Computed values

When SrHOBr (space group No. 186) is calculated with DD-PBE0, the calculated band gap is 7.25 eV. We ran PBEsol on MoCoNi$_{2}$Al$_{2}$ (space group No. 139) and found that its energy of formation is -0.42 eV/atom. We ran PBEsol+DMFT on HfTaTi2N4 (space group I4/mmm) and found that its largest lasting moment of a d shell in the paramagnet is 0.143 μB, its largest instantaneous moment of a d shell is 1.462 μB and its mass enhancement of the quasiparticles is 1.164. We ran r2SCAN+SOC on MoPtAl$_{2}$ (space group No. 123) and found that its density of states within about 0.2 eV of the Fermi level is 0.683 states/eV per atom. When Fe2Ga2S5 (space group P-3m1) is calculated with LDA (remark: not the ground state), the density of states within about 0.2 eV of the Fermi level is 0.896 states/eV per atom, the spin polarisation near the Fermi level is -65.04 % and the largest spin moment on one atom is 3.070 μB. We ran HSE06 on Co$_{3}$InAl$_{2}$ (space group No. 123) and found that its bulk modulus is 181 GPa. We ran PBEsol on HfO$_{2}$ (space group No. 29) and found that its lowest optical phonon at the zone centre (negative if imaginary) is 120.0 cm⁻¹, its mean lattice thermal conductivity at 300 K is 11.48 W/(m K) and its mean lattice thermal conductivity at 300 K with a single isotope of each element is 11.52 W/(m K). As measured, HfO2 (phase not stated) has a thermal conductivity of 1.73 W/(m K) (ceramic, density 9.0 g/cm3). We ran EAM (force field) on PtAu (space group P4/mmm) (3 + 3 superlattice) and found that its volume is 16.1 Å³/atom. When P$_{2}$O$_{2}$S (space group No. 164) is calculated with PBEsol (remark: without LO-TO splitting), the top optical phonon is 1114 cm-1. We ran r2SCAN on CsVI3 (space group P63/mmc) (remark: not the ground state; without LO-TO splitting) and found that its top optical phonon is 225 cm-1. When Pb$_{2}$Zn$_{2}$S$_{3}$Te (space group No. 156) is calculated with evGW0@r2SCAN, the calculated band gap is 1.12 eV. We ran PBEsol on InGa3P4 (space group R3m) (remark: without LO-TO splitting) and found that its top optical phonon is 378 cm-1. We ran WC on CdMoN$_{2}$ (space group No. 194) and found that its density of states within about 0.2 eV of the Fermi level is 0.119 states/eV per atom. We ran r2SCAN on RbK3I4Br2Cl2 (space group P1, triclinic) and found that its transverse speed of sound in a polycrystal is 1.091 km/s and its elastic Debye temperature is 106.2 K. We ran PBEsol on CsRb$_{2}$InBr$_{3}$Cl (space group No. 6) (-1.6% (001) biaxial strain) and found that its volume is 38.7 Å³/atom. We ran LDA on zinc blende HgSe (space group No. 216) (under uniaxial strain of -1.5% in the [111] direction) and found that its volume is 28.0 Å³/atom. As measured, unstrained HgSe (F-43m) has a volume of 27.98 Å³/atom (diffraction). We ran PET-OMat-S (machine-learned potential) on Li$_{3}$NbSeTe$_{3}$ (space group No. 160) and found that its energy of formation is -0.66 eV/atom. We ran r2SCAN+D3(BJ) on TiSnS$_{2}$Se$_{2}$ (space group No. 1) and found that its density is 4.689 g/cm³, its mean distance to the nearest neighbour is 2.472 Å and its mean distance from Ti to its 6 nearest neighbours is 2.527 Å. We ran SevenNet-0 (machine-learned potential) on Al$_{4}$NAs$_{3}$ (space group No. 38) and found that its lowest optical phonon at the zone centre (negative if imaginary) is 72.46 cm⁻¹. We ran r2SCAN+D3(BJ) on TaV$_{5}$ (space group No. 12) and found that its calculated band gap is 0.00 eV. When NiPtF$_{6}$ (space group No. 148) (-0.75% (10-10) biaxial strain) is calculated with r2SCAN, the net moment is 0.25 μB/atom. Experimentally, unstrained NiPtF6 (LiSbF6 type, R-3) has a saturation moment per atom of 0.136 μB (4.2 K, magnetization vs 1/H). We ran LDA on LiO (space group No. 136) (at 12 GPa) and found that its static permittivity is 11.6. We ran LDA on Ti$_{2}$Se$_{3}$ (space group No. 167) and found that its density of states within about 0.2 eV of the Fermi level is 0.784 states/eV per atom. When Sc$_{3}$CoPt$_{2}$ (space group No. 123) is calculated with rev-vdW-DF2, the density of states within about 0.4 eV of the Fermi level is 0.608 states/eV per atom, the spin polarisation near the Fermi level is 0.22 % and the largest spin moment on one atom is 0.678 μB. We ran LDA on C15 TiCo$_{2}$ (space group No. 227) and found that its volume is 11.4 Å³/atom. Measurements on it find a volume of 12.55 Å³/atom (diffraction). We ran r2SCAN on Ta$_{2}$WGe$_{6}$ (space group No. 21) and found that its density is 11.52 g/cm³, its mean distance to the nearest neighbour is 2.638 Å, its lattice constant a is 4.915 Å, its lattice constant b is 8.593 Å, its lattice constant c is 6.697 Å and its mean distance from the W site to its 10 nearest neighbours is 2.765 Å. We ran r2SCAN on GeSi$_{7}$ (space group No. 115) and found that its lattice constant a is 3.866 Å, its lattice constant c is 10.92 Å, its density is 2.739 g/cm³, its mean distance to the nearest neighbour is 2.362 Å, its shortest distance from Ge to its first shell of neighbours is 2.389 Å and its longest distance from Ge to its first shell of neighbours is 2.389 Å. When MgBeSe$_{2}$ (space group No. 122) is calculated with LDA, the bulk modulus is 65 GPa. When ScZnPO (space group No. 166) is calculated with HSE06, the calculated smallest direct gap is 1.670 eV. We ran HSE06 on CaZr$_{2}$TeO$_{8}$ (space group No. 65) and found that its calculated smallest direct gap is 4.435 eV. We ran HSE12 on In$_{2}$GaAl$_{2}$Sb$_{5}$ (space group No. 160) (at 1 GPa) and found that its volume is 30.7 Å³/atom. We ran PBEsol on LaZnN (space group No. 131) (fixed LaNiN cell) and found that its density of states within about 0.2 eV of the Fermi level is 0.725 states/eV per atom, its Drude plasma energy (mean over directions) is 4.694 eV, its Drude plasma energy (in the basal plane) is 5.136 eV, its Drude plasma energy (along c) is 3.653 eV, its resistivity times mean free path, ρλ (mean over directions) is 10.93 10⁻¹⁶ Ω m² and its resistivity times mean free path, ρλ (in the basal plane) is 9.332 10⁻¹⁶ Ω m².